DFT results

* fluorite-type LaH2 in Fm-3m, -0.5% biaxial strain in the (001) plane: r2SCAN average volume per atom 15 Å³ per atom; vs expt.: unstrained LaH2 (Fm-3m): volume = 15.17 Å³/atom (diffraction)
* ZrWN in P3m1: r2SCAN average volume per atom 14 Å³ per atom